Calculations on Ag1 Au8 (I4/mmm) with PBEsol yield a near-Fermi-level density of states (DOS, window half-width ≈ 0.2 eV) of 0.253 states/eV per atom.

With rSCAN, we obtain for Hf1 N2 W3 (P4mm) a near-Fermi-level density of states (DOS, window half-width ≈ 0.2 eV) of 0.307 states/eV per atom.

Calculations on Pd2 Si1 (P-62m) with mBEEF yield a near-Fermi-level density of states (DOS, window half-width ≈ 0.2 eV) of 0.200 states/eV per atom.

Calculations on NbCoNi2Al4 (P4/mmm) with MS-B86bl yield a near-Fermi-level density of states (DOS, window half-width ≈ 0.2 eV) of 0.391 states/eV per atom, a spin polarisation near the Fermi level of -16.90 % and a maximum local spin moment of 1.246 μ_B.

Calculations on Bi1 Ni1 Zr1 (Cmcm) with r²SCAN+D3(BJ) yield a near-Fermi-level density of states (DOS, window half-width ≈ 0.2 eV) of 0.547 states/eV per atom.

With PBEsol, we obtain for rock salt NpS a near-Fermi-level density of states (DOS, window half-width ≈ 0.2 eV) of 2.951 states/eV per atom, a Fermi-surface average of vF of 1.154 10⁵ m/s, a spin polarisation near the Fermi level of 78.69 % and a maximum local spin moment of 3.539 μ_B. Experimentally, it has an ordered moment of 0.9 μB (for Np).

With r2SCAN, we obtain for Cu5 Nb3 Ti2 (P4/mmm) a near-Fermi-level density of states (DOS, window half-width ≈ 0.2 eV) of 0.936 states/eV per atom.

With rev-vdW-DF2, we obtain for C3 Si6 Sn1 (R3m) a near-Fermi-level density of states (DOS, window half-width ≈ 0.2 eV) of 0.193 states/eV per atom.

Calculations on MgInSnSb (P4mm) (-1.5% uniaxial strain along [001]) with WC (remark: doubtful) yield a near-Fermi-level density of states (DOS, window half-width ≈ 0.2 eV) of 0.423 states/eV per atom and a Fermi-surface average of vF of 9.281 10⁵ m/s.

With r2SCAN, we obtain for Al4 Ce1 Ir1 Sn2 (P4/mmm) (remark: doubtful: the average over energy may be far from the value at the Fermi level itself, and can even change the other way) a near-Fermi-level density of states (DOS, window half-width ≈ 0.2 eV) of 0.672 states/eV per atom.

With HSE06, we obtain for Hg6 Mg2 Sr1 (Immm) ((001) biaxial strain, ε = +3.6%) a near-Fermi-level density of states (DOS, window half-width ≈ 0.2 eV) of 0.305 states/eV per atom and an average in-plane stress (σxx + σyy)/2 (tensile > 0) of 1.718 GPa.

Calculations on gray As (R-3m) (at 0.5 GPa) with LDA+SOC yield a near-Fermi-level density of states (DOS, window half-width ≈ 0.2 eV) of 0.095 states/eV per atom.

Calculations on Rh1 Si2 V5 (P-4m2) with PBEsol yield a near-Fermi-level density of states (DOS, window half-width ≈ 0.2 eV) of 0.687 states/eV per atom.

Calculations on Cu3 Sb1 Se4 (I-42m) ((110) biaxial strain, ε = -1.5%) with BEEF-vdW yield a near-Fermi-level density of states (DOS, window half-width ≈ 0.2 eV) of 0.289 states/eV per atom.

With HLE17, we obtain for Au1 Ga4 Sb1 (R-3m) (using the AuSn4Sb cell parameters) a near-Fermi-level density of states (DOS, window half-width ≈ 0.2 eV) of 0.503 states/eV per atom.

Calculations on TaTi2Cr4Mo (Pmmm) with r2SCAN yield a near-Fermi-level density of states (DOS, window half-width ≈ 0.2 eV) of 1.079 states/eV per atom.

Calculations on Al8 Ta1 (I4/mmm) with TASK yield a near-Fermi-level density of states (DOS, window half-width ≈ 0.2 eV) of 0.493 states/eV per atom.

Calculations on Pb1 Sn2 Te4 Zn1 (P4mm) (under 8 GPa pressure) with HSE06 yield a near-Fermi-level density of states (DOS, window half-width ≈ 0.2 eV) of 0.131 states/eV per atom.

With SOGGA, we obtain for F3 Ni1 (Pm-3m) a near-Fermi-level density of states (DOS, window half-width ≈ 0.2 eV) of 1.144 states/eV per atom, a Fermi-surface average of vF of 1.998 10⁵ m/s, a Voigt–Reuss–Hill shear modulus of 55.33 GPa, an E_Hill of 142.1 GPa, a C11 of 269.2 GPa and a C12 of 30.18 GPa.

With r2SCAN, we obtain for Ga2 Ge1 N1 (P63/mmc) a near-Fermi-level density of states (DOS, window half-width ≈ 0.2 eV) of 0.319 states/eV per atom.

With r2SCAN, we obtain for Ta3Ir2PdGaAlIn (Pm) (-0.75% uniaxial strain along [001]) a near-Fermi-level density of states (DOS, window half-width ≈ 0.2 eV) of 0.436 states/eV per atom, an E_strain of 0.686 meV per atom and a stress along the uniaxial loading direction (positive for tension) of -1.698 GPa.

With HSE06, we obtain for Ga2 La1 (P6/mmm) (-2% axial strain in the [1-100] direction) a near-Fermi-level density of states (DOS, window half-width ≈ 0.2 eV) of 0.401 states/eV per atom, a Fermi-surface average of vF of 6.249 10⁵ m/s, an E_strain of 4.825 meV per atom and a stress along the uniaxial loading direction (positive for tension) of -3.293 GPa.

With OFR2, we obtain for In5 Pd1 (P4/mmm) (-1.5% axial strain in the [110] direction) a near-Fermi-level density of states (DOS, window half-width ≈ 0.2 eV) of 0.386 states/eV per atom.

With r2SCAN, we obtain for Pt3AgCu4 (Pmm2) (-1% uniaxial strain along [010]) a near-Fermi-level density of states (DOS, window half-width ≈ 0.2 eV) of 0.450 states/eV per atom, an E_strain of 0.249 meV per atom and a stress along the uniaxial loading direction (positive for tension) of -0.658 GPa.

Calculations on Ni2 Rh3 (R-3m) with r2SCAN yield a near-Fermi-level density of states (DOS, window half-width ≈ 0.2 eV) of 1.324 states/eV per atom, a spin polarisation near the Fermi level of -19.94 % and a maximum local spin moment of 0.874 μ_B.

With r2SCAN, we obtain for Ag2 In5 (C2/m) (using the Cu2In5 cell parameters) a near-Fermi-level density of states (DOS, window half-width ≈ 0.2 eV) of 0.378 states/eV per atom.

Calculations on PoSe3 (Im-3m) with r2SCAN yield a near-Fermi-level density of states (DOS, window half-width ≈ 0.2 eV) of 0.562 states/eV per atom and a Fermi-surface average of vF of 13.08 10⁵ m/s.

Calculations on Ag2 Au2 Ga1 (P4/mbm) with r2SCAN yield a near-Fermi-level density of states (DOS, window half-width ≈ 0.2 eV) of 0.301 states/eV per atom.

Calculations on ScFe5 (P6/mmm) with r2SCAN yield a near-Fermi-level density of states (DOS, window half-width ≈ 0.2 eV) of 0.838 states/eV per atom, a spin polarisation near the Fermi level of -64.58 % and a maximum local spin moment of 2.621 μ_B.

Calculations on YSc2ZnN (P4/mmm) with LDA (VWN) yield a near-Fermi-level density of states (DOS, window half-width ≈ 0.2 eV) of 0.870 states/eV per atom.

Calculations on Hf2Zr2Al3 (P6/mmm) (-1% biaxial strain in the (0001) plane) with HSE06 yield a near-Fermi-level density of states (DOS, window half-width ≈ 0.2 eV) of 0.310 states/eV per atom, an E_strain of 3.374 meV per atom and an average in-plane stress (σxx + σyy)/2 (tensile > 0) of -2.812 GPa.

Calculations on V2AlC MAX phase (P63/mmc) ((10-10) biaxial strain, ε = +2.25%) with r2SCAN yield a near-Fermi-level density of states (DOS, window half-width ≈ 0.2 eV) of 0.567 states/eV per atom, an E_strain of 14.07 meV per atom and an average in-plane stress (σxx + σyy)/2 (tensile > 0) of 8.174 GPa.